| formula | space group | theory | bulk modulus [GPa] | lab value |
|---|---|---|---|---|
| trigonal La$_{2}$Au$_{2}$MgSn | P3m1 | DFT (PBE) | 55 | - |
| cubic Pb$_{2}$SnTiO$_{6}$ | Fm$\bar{3}$m | SevenNet-l3i5 (machine-learned potential) | 161 | - |
| cubic Mg | Fm$\bar{3}$m | EAM (force field) | 34 | Mg (P63/mmc): bulk modulus = 35.4 GPa (300 K) |
| pyrite-type SnO$_{2}$ | Pa$\bar{3}$ | DFT (PBEsol) | 212 | bulk modulus = 252 GPa (powder, multi-anvil X-ray diffraction) |